Ba5Bi2OSe (P4/mmm, no. 123) by MACE-MPA-0 (machine-learned potential) -> single-crystal elastic constant C44 14.31 GPa, Poisson's ratio ν_H in the Hill approximation 0.256, longitudinal wave velocity of the polycrystalline aggregate 3.054 km/s, transverse elastic wave velocity in the polycrystal 1.749 km/s, Debye temperature from elastic constants 170.4 K
TaPd5Si (P4/mmm, no. 123) by PET-OMat-S (machine-learned potential) (remark: without LO-TO splitting) -> highest Γ-point phonon frequency 328 1/cm
Au2SnSb (P4/mmm, no. 123) by DFT-PBEsol -> bulk modulus K 92 GPa
ordered Sn0.5Si0.125Ge0.375 (Pmm2, no. 25) by DFT-PBEsol -> ΔE_f 0.09 eV/atom
Fe2Sb3 (R-3c, no. 167) by DFT-PBEsol -> volume 18.7 Å³ per atom
Ti2NbMoSi4 (Pmmm, no. 47) by DFT (r2SCAN) -> volume 14.8 Å³ per atom
AgAu3Sb (C2/c, no. 15) by DFT-PBEsol -> Debye temperature from elastic constants 131.0 K
CaFeIrGe2 (I-4m2, no. 119) by DFT (r2SCAN) -> N(E) within ~0.2 eV of E_F 0.528 states/eV per atom, spin polarisation near the Fermi level -9.87 %, largest local magnetic moment (spin contribution) 2.789 μ_B
Y2Ni2Ga3 (C2/m, no. 12), applied [010]–[001] shear of +3% by PET-OMat-S (machine-learned potential) -> strain energy 3.505 meV atom⁻¹, shear stress τ 2.091 GPa
Y5Ti3N8 (R-3m, no. 166) by DFT (r2SCAN) -> N(E) within ~0.4 eV of E_F 0.278 states/eV per atom
C16H4F6P2Se2 (P-1, no. 2) by r2SCAN+D3(BJ) -> conduction-band effective mass 4.01 m_0
Ca3NiMnO6 (R-3c, no. 167) by hybrid DFT (HSE06) (remark: not the ground state) -> computed band gap 4.07 eV
NbCr6Mo (P4/mmm, no. 123) by DFT-PBEsol -> volume 12.5 Å³ per atom
CdI2-type SnSe2 by N12-SX -> computed band gap 1.42 eV [lab value: band gap 1.0 eV (n-type)]
NiAgCu12Ge2 (Imm2), -1.2% biaxial strain in the (001) plane by PET-OMat-S (machine-learned potential) -> strain energy 1.960 meV atom⁻¹, avg. in-plane stress (+ = tension) -2.062 GPa
B20 MnSi, +1% (110) biaxial strain by CHGNet 0.3.0 (machine-learned potential) -> volume 11.4 Å³ per atom [lab value: unstrained MnSi (P213): volume 11.84 Å³/atom (diffraction)]